When tetragonal barium calcium molybdenum oxide Ba₂CaMoO₆ (space group I4/m) is calculated with hybrid DFT (HSE06), the calculated E_g is 3.58 eV.

In the lab, unstrained N2 (β, P63/mmc) shows a = 4.03, c = 6.57 Å. When hexagonal N (nitrogen) (space group P6₃/mmc) ((0001) plane strained biaxially by -2%) is calculated with HSE06+D3 (remark: doubtful: two programs disagree under rev-vdW-DF2), the c is 7.508 Å.

Measurements on UGa2 (P6/mmm) find a volume of 20.52 Å³/atom (diffraction). We ran PET-OMat-S (machine-learned potential) on hexagonal UGa₂ intermetallic (space group P6/mmm) (remark: doubtful: the cell's symmetry or starting geometry may have kept it from a lower structure) and found that its atomic volume is 19.0 Å3/atom.

When tetragonal LuVNO (space group P4/mmm) ((001) plane strained biaxially by +1.5%) is calculated with PET-OMat-S (machine-learned potential), the strain-induced change in total energy is 6.568 meV per atom and the average in-plane stress (tensile positive) is 5.607 GPa.

We ran r2SCAN+SOC on orthorhombic ZrGeW₂Si₂ (space group Amm2) and found that its density of states within about 0.2 eV of the Fermi energy is 0.424 states/eV per atom.

When BaPdSiGe2 (space group I4mm) (+1.5% biaxial strain in the (001) plane) is calculated with DFT (PBEsol), the atomic volume is 20.8 Å3/atom.

When URu3B2 (space group P6/mmm) is calculated with MS-B86bl, the heat of formation is -0.42 eV per atom.

When cubic titanium gallium carbide Ti₃GaC (space group Pm-3m) is calculated with r2SCAN+SOC, the atomic volume is 14.3 Å3/atom.

When monoclinic C₃H₅AuClN (space group P2₁/m) is calculated with HSE06+D3(BJ), the calculated E_g is 4.72 eV.

We ran PET-OMat-S (machine-learned potential) on monoclinic gold silver sulfide AuAgS₄ (space group P2/c) ((001) plane strained biaxially by +1%) and found that its atomic volume is 22.0 Å3/atom.

When tetragonal barium lead oxide Ba₃Pb₅O₈ (space group I4mm) is calculated with rSCAN, the heat of formation is -1.85 eV per atom.

When triclinic C₁₀H₁₂Cl₂AgN₄O₂ (space group P-1) (at a pressure of 3 GPa) is calculated with r2SCAN+D3(BJ), the atomic volume is 9.1 Å3/atom.

When monoclinic tin lead oxide Sn₃PbO₈ (space group Pm) is calculated with MACE-MPA-0 (machine-learned potential) (remark: doubtful: it relaxed to a cell whose proportions differ from the given one's by over 8%), the atomic volume is 13.1 Å3/atom.

We ran DFT (LDA) on orthorhombic cadmium mercury selenide CdHg₂Se₃ (space group F222) (remark: doubtful: it includes the strain energy of another functional's geometry) and found that its heat of formation is -0.05 eV per atom.

When LaRhPtSi2 (space group P4/nmm) is calculated with DFT (PBEsol), the second-order elastic constant C33 is 230.0 GPa, the second-order elastic constant C44 is 84.10 GPa, the Poisson's ratio (Hill) is 0.298, the aggregate compressional wave velocity V_P is 5.257 km s⁻¹, the transverse acoustic velocity v_T in polycrystalline form is 2.822 km s⁻¹ and the Debye temperature (elastic) is 361.4 K.

We ran DFT (r2SCAN) on orthorhombic CrIn₂Se₂S₂ (space group Imma) (FM state) and found that its unit-cell parameter a is 7.818 Å, its b lattice parameter is 7.972 Å, its c is 10.61 Å, its calculated density is 5.062 g cm⁻³ and its average nearest-neighbor distance ⟨d_NN⟩ is 2.547 Å.

When orthorhombic Sr₂Ta₂O₇ (strontium pyrotantalate) (space group Cmc2₁) ([010] axis strained uniaxially by +0.75%) is calculated with DFT (r2SCAN), the strain-induced change in total energy is 0.284 meV per atom and the uniaxial stress (tension positive) is 1.147 GPa.

We ran MS2 on orthorhombic barium strontium rhodium hydride BaSrRhH₅ (space group Imm2) ([100] axis strained uniaxially by -2.4%) and found that its calculated E_g is 0.62 eV.

We ran DFT (PBEsol) on Cr2Ru3Ga (space group P4/mmm) and found that its atomic volume is 12.9 Å3/atom.

We ran EAM (force field) on orthorhombic Pt₃AgCu₄ intermetallic (space group Pmm2) ([010] axis strained uniaxially by -1%) and found that its atomic volume is 13.2 Å3/atom.

We ran DFT (r2SCAN) on orthorhombic ordered Ba₀.₂₅Ca₀.₇₅Se (space group Cmmm) and found that its directionally averaged hole effective mass (harmonic mean) is 0.493 m_0, its G_VRH is 30.69 GPa, its E_VRH is 75.86 GPa, its Poisson's ratio (Hill) is 0.236 and its aggregate compressional wave velocity V_P is 4.641 km s⁻¹.

When orthorhombic Al₈SiCN₄S₂ (space group Amm2) ([100] axis strained uniaxially by -4.5%) is calculated with DFT (PBEsol), the density of states within about 0.4 eV of the Fermi energy is 0.137 states/eV per atom, the strain-induced change in total energy is 11.62 meV per atom and the uniaxial stress (tension positive) is -5.462 GPa.

As measured, S (native sulfur, Fddd) has a band gap of 2.6 eV (approximate). We ran TPSSh on S (space group C2/c) and found that its calculated E_g is 2.98 eV.

When tetragonal BaRu₂SiP (space group I4mm) ([001] axis strained uniaxially by -3%) is calculated with PBEsol+DMFT, the max. long-lived d moment (PM state) is 0.037 Bohr magnetons, the instantaneous d-shell moment (maximum over sites) is 1.411 Bohr magnetons and the mass enhancement factor is 1.090.

We ran GFN1-xTB (tight binding) on tetragonal ordered Al₀.₈Ga₀.₂As (space group I-4) and found that its lowest zone-centre optic mode frequency (negative when imaginary) is 79.92 cm⁻¹.

We ran DFT (r2SCAN) on PbCa3S4 (space group Cmmm) and found that its heat of formation is -2.00 eV per atom.

When tetragonal CS₂ (carbon disulphide) (space group P4₂/mnm) is calculated with HSE12s (remark: doubtful), the effective mass of electrons is 1.06 m_0.

We ran SCAN on monoclinic LiSeAsS (space group Cm) ((100) plane strained biaxially by -1%) and found that its directionally averaged hole effective mass (harmonic mean) is 0.092 m_0, its strain-induced change in total energy is 1.480 meV per atom and its average in-plane stress (tensile positive) is -0.979 GPa.

When Sr3CaAg8 (space group C2) (at 2 GPa) is calculated with DFT (r2SCAN), the calculated E_g is 0.00 eV.

When orthorhombic Ga₃Al₄N₃As₄ (space group Imm2) is calculated with MACE-MPA-0 (machine-learned potential) (remark: doubtful: it relaxed to a cell whose proportions differ from the given one's by over 8%), the lowest zone-centre optic mode frequency (negative when imaginary) is 41.68 cm⁻¹.

When tetragonal Cu₂ZnGeTe₄ (space group I-42m) ((110) plane strained biaxially by -0.5%) is calculated with vdW-DF-cx, the strain-induced change in total energy is 0.428 meV per atom and the average in-plane stress (tensile positive) is -0.475 GPa.

When tetragonal silver cadmium tin telluride Ag₂CdSnTe₄ (space group I-42m) is calculated with DFT (PBEsol), the bulk elastic modulus is 45 GPa.